compound  symmetry  system  method  average volume per atom [Å3/atom]  experiment
C11b NbSi2  -  -  DFT-PBEsol  14.5  NbSi2 (P6222): volume 14.60 Å³/atom (diffraction)
BrH3NNa  P2_1, monoclinic  -  DFT-PBEsol  16.3  -
Cu2InNaSe4Ti  P-42m, tetragonal  -  DFT-PBEsol  25.8  -
lead tin telluride (PbSnTe2)  P4/mmm, tetragonal  -0.75% biaxial strain parallel to (001)  DFT-PBEsol  31.8  -